First-principles data

We ran DFT (r2SCAN) on Ba2PrSbO6 [R-3, rhombohedral] (remark: without LO-TO splitting) and found that its highest-frequency Γ mode without LO–TO splitting is 735 cm⁻¹.

When SrBiVO5 [P-1] is calculated with DFT (r2SCAN) (remark: without LO-TO splitting), the highest-frequency Γ mode without LO–TO splitting is 885 cm⁻¹.

We ran DFT (r2SCAN) on SrCaZn2F8 [I-4, tetragonal] (remark: without LO-TO splitting) and found that its highest-frequency Γ mode without LO–TO splitting is 479 cm⁻¹.

We ran r2SCAN+rVV10 on schmitterite (UTeO5) (remark: has imaginary modes; without LO-TO splitting) and found that its highest-frequency Γ mode without LO–TO splitting is 909 cm⁻¹.

We ran DFT (r2SCAN) on Rb2SrP2O7 [C2/c, monoclinic] (remark: without LO-TO splitting) and found that its highest-frequency Γ mode without LO–TO splitting is 1138 cm⁻¹.

We ran DFT (r2SCAN) on rutile MgF2 [P42/mnm] (remark: without LO-TO splitting) and found that its highest-frequency Γ mode without LO–TO splitting is 517 cm⁻¹. Measurements on MgF2 (P42/mnm) find a highest zone-centre phonon of 511.2 cm⁻¹ (rutile, single crystal, 300 K, Raman spectroscopy).

We ran r2SCAN+U on MgNiSnO4 [Imma, orthorhombic] (remark: without LO-TO splitting) and found that its highest-frequency Γ mode without LO–TO splitting is 657 cm⁻¹.

When Ca4HfN4 [P-1] is calculated with DFT (r2SCAN) (remark: without LO-TO splitting), the highest-frequency Γ mode without LO–TO splitting is 708 cm⁻¹.